crystal	symmetry	case	lab value	method	remark	result
cubic Cs2LiInCl6	Fm-3m, No. 225	pressurized to 1.5 GPa	Cs2LiInCl6 (R-3m) at ambient pressure: volume 28.02 Å³/atom (diffraction)	DFT-PBEsol	-	volume 25.3 A^3/atom
orthorhombic ordered Sn0.75Si0.25S2	Pmmm, No. 47	-	-	DFT-PBEsol	-	calculated electronic band gap 0.00 eV
tetragonal germanium(IV) sulfide	I-42d, No. 122	-	-	HSEsol	-	calculated direct gap E_g,dir 3.692 eV
orthorhombic SnTeO5	Pnma, No. 62	-	-	MACE-MPA-0 (machine-learned potential)	-	formation energy from the elements -1.10 eV/atom
rhombohedral ordered Sn0.5Ge0.25Si0.25	R3m, No. 160	+3.6% biaxial strain parallel to (0001), zero out-of-plane strain	-	GFN1-xTB (tight binding)	-	E_strained − E_unstrained 31.19 meV/atom; average in-plane normal stress (+ tensile, − compressive) 4.569 GPa
GaAl2P3	P3m1	-	-	GW (G0W0@PBE)	-	calculated electronic band gap 2.18 eV
tetragonal tantalum monoarsenide	I41md, No. 109	under biaxial strain of +1.5% in the (110) plane	-	DFT-PBEsol	-	strain perpendicular to the (110) plane -0.613 %
monoclinic SnPbSi4Ge6	Pm, No. 6	-4.5% biaxial strain parallel to (010), zero out-of-plane strain	-	DFT-r2SCAN	doubtful: the gap is so narrow that the bands may be crossed or inverted	calculated direct gap E_g,dir 0.088 eV
h-BN-type magnesia	-	+2.25% [0001] uniaxial strain, lateral dimensions fixed	-	MACE-MPA-0 (machine-learned potential)	-	E_strained − E_unstrained 3.960 meV/atom; σ (uniaxial, tension positive) 4.811 GPa
Ba2SrTi3O9	Cmmm	at 20 GPa	-	PW91	-	conduction-band effective mass 0.53 m₀
TaWTe4	-	2D sheet, +3% in-plane biaxial strain	-	DFT-PBE	-	calculated electronic band gap 0.00 eV
monoclinic ZrNb5	P2/m, No. 10	-	-	MACE-MPA-0 (machine-learned potential)	-	volume 19.0 A^3/atom
Al2SeS	P-6m2	+0.75% biaxial strain in the (0001) plane	-	MACE-MPA-0+D3(BJ) (machine-learned potential)	-	volume 23.0 A^3/atom
tetragonal NaAlSi	P4/nmm, No. 129	+1.5% [001] uniaxial strain, lateral dimensions fixed	-	DFT-PBEsol	-	lowest optical-branch frequency at the BZ center (negative for an imaginary mode) 105.1 cm^-1
B1 yttrium monoselenide	-	-	-	PW91	-	C44 14.58 GPa; ν_VRH 0.320; v_L (polycrystal) 4.600 km s⁻¹; isotropic aggregate V_S 2.367 km s⁻¹; Debye temperature derived from elastic moduli 274.0 K
orthorhombic Pd2NiCd	Pmm2, No. 25	spin-paired calculation	-	TPSS	doubtful: it includes the strain energy of another functional's geometry	total energy relative to the FM-initialised calculation 6.87 meV per Ni atom
monoclinic ordered Na0.25Li1.75O	Cm, No. 8	-	-	DFT-PBEsol	-	conduction-band effective mass 0.65 m₀
cubic PtPdSi	F-43m, No. 216	-	-	DFT-PBEsol	-	length of lattice vector a 5.664 Å; density 12.05 g/cm³; mean nearest-neighbor separation 2.452 Å; shortest center-to-vertex distance in the Pd coordination polyhedron 2.452 Å; longest center-to-vertex distance in the Pd coordination polyhedron 2.452 Å
tetragonal indium orthoniobate	P-4m2, No. 115	pressurized to 4 GPa	-	DFT-r2SCAN	-	calculated electronic band gap 2.36 eV
Pb2SSe	Pmm2	-	-	PET-OMat-S (machine-learned potential)	-	formation energy from the elements -0.55 eV/atom
GdFe4Ga2	Pnnm	-	-	PBE+U	-	formation energy from the elements -0.20 eV/atom
NaN3	C2/m	at 4.5 GPa	NaN3 (C2/m): a = 6.211, b = 3.658, c = 5.323 Å (on the paper's own axes); NaN3 (F5_1, trigonal, R-3m) at ambient pressure: density 1.846 g/cm³	DFT-PBEsol	-	length of lattice vector a 5.670 Å; unit-cell edge length b 3.502 Å; c-axis length 4.952 Å; density 2.228 g/cm³; mean nearest-neighbor separation 1.472 Å; shortest center-to-vertex distance in the Na coordination polyhedron 2.352 Å
orthorhombic Ru11Pt	Pmm2, No. 25	uniaxial strain ε = -0.75% along [100]	-	DFT-r2SCAN	-	calculated electronic band gap 0.00 eV
zinc-blende beryllium sulphide	F-43m, No. 216	-	-	DFT-PBEsol	-	volume 14.2 A^3/atom
tetragonal HgZnSiSe4	I-4, No. 82	-	-	PET-OMAD-S (machine-learned potential)	-	volume 25.2 A^3/atom
monoclinic In2GaP3	Cm, No. 8	-	-	DFT-PBEsol	-	calculated electronic band gap 0.74 eV
trigonal AuCuInBi	P3m1, No. 156	-	-	DFT-PBEsol	-	density 11.34 g/cm³; mean nearest-neighbor separation 2.678 Å; length of lattice vector a 4.327 Å; c-axis length 5.277 Å; average nearest-neighbor distance at the 6-coordinate In site 2.811 Å
trigonal ordered In0.5Ga0.5P0.5As0.5	P3m1, No. 156	under biaxial strain of -2.4% in the (0001) plane	-	MACE-MPA-0 (machine-learned potential)	-	E_strained − E_unstrained 11.66 meV/atom; average in-plane normal stress (+ tensile, − compressive) -3.175 GPa
AlBNSb	P-6m2	-	-	PBE+D3(BJ)	without LO-TO splitting	ω_max(Γ) 938 cm^-1
trigonal CdZn2SSe2	P3m1, No. 156	-	-	PBEsol+U	doubtful	⟨ε_∞⟩ 6.870; long-wavelength index of refraction (isotropic average) 2.621
NbSiC2	P3m1	-	-	PET-OMAD-S (machine-learned potential)	-	C44 35.68 GPa; ν_VRH 0.344; v_L (polycrystal) 7.607 km s⁻¹; isotropic aggregate V_S 3.705 km s⁻¹; Debye temperature derived from elastic moduli 538.5 K
tellurium-I	-	-	-	DFT (LDA)	-	lowest optical-branch frequency at the BZ center (negative for an imaginary mode) 80.10 cm^-1